rutile SnO2
functional: AM05
volume per atom: 12.6 Å³ per atom
measured: volume 11.91 Å³/atom (diffraction)